Calculated properties

Within MACE-MPA-0 (machine-learned potential), Ba2Cu3Se2O2 (I4/mmm) is found to have a V/N of 18.9 Å^3/atom. Within DFT-PBEsol, Li2GeS3 (Imm2) is found to have a V/N of 19.8 Å^3/atom. intermetallic Mn4Pt2CuAg (C222) was studied in SOGGA11 (remark: not the ground state), where its V/N equals 15.3 Å^3/atom. barium palladium phosphide (BaPd8P2) (C2/m) was studied in MACE-MPA-0 (machine-learned potential), where its V/N equals 17.2 Å^3/atom. intermetallic Pu2TaRh9 (P-3m1) was studied in r2SCAN+D3(BJ)-ATM, where its V/N equals 15.1 Å^3/atom. Sn3P4 (R-3m) was studied in r2SCAN+D3(BJ)-ATM, where its V/N equals 23.9 Å^3/atom. Within DFT-PBEsol, intermetallic Pt2In3 (C2/m) is found to have a V/N of 19.8 Å^3/atom. InGaAsSb (P3m1) was studied in SevenNet-l3i5 (machine-learned potential), where its V/N equals 29.7 Å^3/atom. Within DFT-PBEsol, HfZrMoIr (F-43m) is found to have a V/N of 17.3 Å^3/atom. Within DFT-r2SCAN, Ru2AuAl3 (P4/mmm) is found to have a V/N of 14.0 Å^3/atom. HfAu5Zn4 (P4/mmm) was studied in DFT-PBEsol, where its V/N equals 16.0 Å^3/atom. ZrRhCuSi2 (I-4m2) was studied in DFT-PBEsol, where its V/N equals 14.5 Å^3/atom. Within PET-MAD-S 1.6 (machine-learned potential), intermetallic Sr4Mg5La (P4/mmm) is found to have a V/N of 35.9 Å^3/atom. ScTiNi4AlGa (Imm2) was studied in SevenNet-0 (machine-learned potential), where its V/N equals 14.0 Å^3/atom. Within DFT-PBEsol, intermetallic Sc2Cu3 (I4/mmm) is found to have a V/N of 15.4 Å^3/atom. intermetallic Ta6MoW4Co (Imm2) was studied in DFT-PBEsol, where its V/N equals 16.1 Å^3/atom. intermetallic Cr5Al (P4/mmm) was studied in MACE-MPA-0 (machine-learned potential), where its V/N equals 12.3 Å^3/atom. Within r2SCAN+rVV10, MgSO4 (anhydrous magnesium sulfate) (I4_1/amd) is found to have a V/N of 10.0 Å^3/atom. Measurements on MgSO4 (Pnma) find a volume of 11.35 Å³/atom (293 K, diffraction). Within PET-OMAD-S (machine-learned potential), intermetallic HfTiBi (Pnma) is found to have a V/N of 20.8 Å^3/atom. Within DFT-PBEsol, Ba2Sc2O2Te3 (C2/m) is found to have a V/N of 25.8 Å^3/atom. cesium yttrium manganese bromide (CsYMnBr6) (P312) was studied in r2SCAN+rVV10, where its V/N equals 38.5 Å^3/atom. silver gold aluminum oxide (AgAu3Al4O8) (Imm2) was studied in DFT-PBEsol, where its V/N equals 11.0 Å^3/atom. Within PET-OMAD-S (machine-learned potential), ordered Sr2Al2.5Ga0.5 (Amm2) is found to have a V/N of 28.5 Å^3/atom. Within DFT-r2SCAN, strontium cadmium oxide (Sr2CdO3) (P-3m1) is found to have a V/N of 15.6 Å^3/atom.